Simulation summary

1. B2 zirconium cobalt: DFT (PBEsol) bulk elastic modulus 133 GPa; vs experiment: bulk modulus 140 GPa (polycrystal, 296 K, ultrasonic)